Crystal & Symmetry & Case & Functional & Remark & Result & observed \\
\hline
Si9 Sn1 & #44 & - & mBJ & - & computed direct gap E$_{g}$,dir 0.832 eV & - \\
S4 W1 Zr1 & #10 & at p = 0.5 GPa & r2SCAN+rVV10 & - & computed VBM–CBM gap 0.00 eV & - \\
hcp copper & - & - & r²SCAN & - & lowest zone-centre optic mode frequency (negative when imaginary) 114.6 cm⁻¹ & - \\
N1 Sn6 & #163 & - & GFN1-xTB (tight binding) & - & Voigt–Reuss–Hill shear modulus 74.32 GPa; Hill Young's modulus E$_{H}$ 197.4 GPa; single-crystal elastic constant C11 295.4 GPa; single-crystal elastic constant C12 149.1 GPa; single-crystal elastic constant C13 131.8 GPa; single-crystal elastic constant C33 303.9 GPa & - \\
Mo1 O6 Re1 & #129 & under biaxial strain of -4.5% in the (001) plane, other dimensions fixed & GGA-PBE & - & density of states within about 0.4 eV of the Fermi energy 0.172 states/eV per atom; strain energy 101.4 meV atom⁻¹; average in-plane stress (tensile positive) -27.82 GPa & - \\
Ga1 In3 P4 & #97 & at p = 0.5 GPa & GGA-PBE & - & cell volume per atom 20.4 Å³/atom & - \\
Co1 Ge1 Pd1 & #129 & - & SevenNet-0 (machine-learned potential) & - & Voigt–Reuss–Hill shear modulus 31.45 GPa; Hill Young's modulus E$_{H}$ 88.65 GPa; single-crystal elastic constant C11 174.9 GPa; single-crystal elastic constant C12 144.6 GPa; single-crystal elastic constant C13 141.7 GPa; single-crystal elastic constant C33 305.0 GPa & - \\
MgCd2Hg3S6 & P3m1 & - & r²SCAN & - & formation enthalpy -0.63 eV per atom & - \\
RuGe2 & Fm-3m & - & GGA-PBEsol & - & computed VBM–CBM gap 0.00 eV & - \\
ScYO3 & R-3c & - & GGA-PBE & - & crystal density 4.216 g/cm^3; mean nearest-neighbor separation 2.030 Å; lattice constant a 5.746 Å; lattice parameter c 15.03 Å; mean distance d$_{avg}$ of the 6 nearest atoms from the Y site 2.266 Å & ScYO3 (perovskite, Pnma): density 4.931 g/cm³ (from unit-cell volume) \\
Li2NF & P-6m2 & at 15 GPa & GGA-PBE & - & density of states within about 0.2 eV of the Fermi energy 0.094 states/eV per atom & - \\
Ba3 O9 Ti2 Zr1 & #25 & biaxial ε$_{∥}$ = +1.2%, (001) plane & GGA-PBE & - & computed VBM–CBM gap 2.09 eV & - \\
TiReS4 & P-6m2 & - & GGA-PBE & doubtful: it includes the strain energy of another functional's geometry & formation enthalpy -0.76 eV per atom & - \\
epsilon-iron monosilicide & #198 & +0.8% uniaxial strain parallel to [111] & GGA-PBEsol & without LO-TO splitting & highest phonon wavenumber at q = 0 (without LO–TO splitting) 480 cm⁻¹ & unstrained FeSi (cubic B20, P213): highest zone-centre phonon 436 cm⁻¹ (Raman scattering) \\
O3 V1 Y1 & #74 & +1% uniaxial strain parallel to [010] & GGA-PBEsol & - & lattice constant a 5.352 Å; b lattice parameter 7.759 Å; lattice parameter c 5.342 Å; crystal density 5.624 g/cm^3; mean nearest-neighbor separation 2.020 Å; shortest bond length from O to its first coordination sphere 1.957 Å & - \\
Mo3 S5 Se3 W1 & #6 & +2.25% [010]/[001] shear strain & GFN1-xTB (tight binding) & doubtful: it relaxed to a cell whose proportions differ from the given one's by over 8% & lowest zone-centre optic mode frequency (negative when imaginary) 18.57 cm⁻¹ & - \\
Ba1 Ca1 O6 Zr2 & #44 & +1.5% [001]/[010] shear strain & GGA-PBEsol & - & computed direct gap E$_{g}$,dir 3.684 eV & - \\
potassium bromide (KBr) & - & 2D slab & GGA-PBE & - & mean nearest-neighbor separation 3.291 Å; thickness t measured between outermost atomic centres 3.432 Å; lattice constant a 4.651 Å; mean distance d$_{avg}$ of the 5 nearest atoms from the K site 3.298 Å & - \\
I2 P1 Pb1 Y1 & #187 & - & PBE+D3(BJ) & - & cell volume per atom 41.5 Å³/atom & - \\
Mo1 S8 Ti1 W2 & #156 & - & GGA-PBE & doubtful: it includes the strain energy of another functional's geometry & formation enthalpy -0.89 eV per atom & - \\
O2 Sn1 Zn1 & #115 & - & PBE+D3(BJ) & doubtful: it includes the strain energy of another functional's geometry & formation enthalpy -1.14 eV per atom & - \\
Ge3 O8 Si1 & #65 & biaxial ε$_{∥}$ = +2%, (001) plane & GGA-PBEsol & - & cell volume per atom 9.3 Å³/atom & - \\
Cs1 F6 Rb1 Zr1 & #164 & P-3m1 configuration, 0% heteroatomic pairs & GGA-PBEsol & - & energy relative to the P3m1 ordering -2.418 meV atom⁻¹ & - \\
As2 Co2 La1 & #139 & - & GGA-PBE & - & net spin moment 0.33 Bohr magnetons per atom & saturation moment per atom 0.2 μB (single crystal, 2 K, magnetization against field) \\